r²SCAN+rVV10 run on cubic BeF₂ [I4̄3m] (remark: without LO-TO splitting) finished: highest optical phonon frequency at Γ = 921 cm-1
r²SCAN+rVV10 run on tetragonal Ga₂TeSe₄ [I4/m] finished: static k value = 18
LDA run on trigonal Pd₂Te₄Se₃ [P31m] finished: formation energy from the elements = -0.2 eV per atom
r2SCAN run on tetragonal Sr₂As [I4/mmm] finished: T_vis (daylight, 200 nm thick film) = 5 %
r²SCAN+rVV10 run on ilmenite-type AgBiO₃ finished: density = 8.41 g cm⁻³, formation energy with respect to competing phases = 72 meV/atom, E_coh = 3.56 eV per atom, electronic DOS g(EF) = 0.17 per eV per atom; vs lab value: density = 8.18 g/cm³ (ilmenite-type, 296 K, from unit cell, neutron powder diffraction)
r²SCAN+rVV10 run on monoclinic Cd₅Zr₂S₄Cl₁₀ [P2] finished: net spin moment = 0.0 Bohr magnetons per atom
r²SCAN+rVV10 run on triclinic RaBe₂Cl₆ [P1] finished: formation energy from the elements = -2.1 eV per atom
r²SCAN+rVV10 run on tetragonal CsMnAs [P4/nmm] finished: electron effective mass m* = 0.61 m_e
r2SCAN run on tetragonal RaGa₂O₄ [I4̄] finished: volume = 17 Å3/atom
G₀W₀@r²SCAN run on Lu2HgO2Cl4 [P-3m1], start: r²SCAN finished: lowest direct r2SCAN+G0W0 bandgap = 4.54 eV, difference between the direct and fundamental band gaps (G0W0 from r2SCAN) = 0.00 eV
r2SCAN run on hexagonal SrAlGe [P6₃/mmc] finished: theoretical VBM–CBM gap = 0.0 eV; vs lab value: SrAlGe (P-6m2): band gap = 0 eV (a metal, no gap)
r2SCAN run on orthorhombic Fe₄ZnB₄ [Immm] finished: net spin moment = 0.8 Bohr magnetons per atom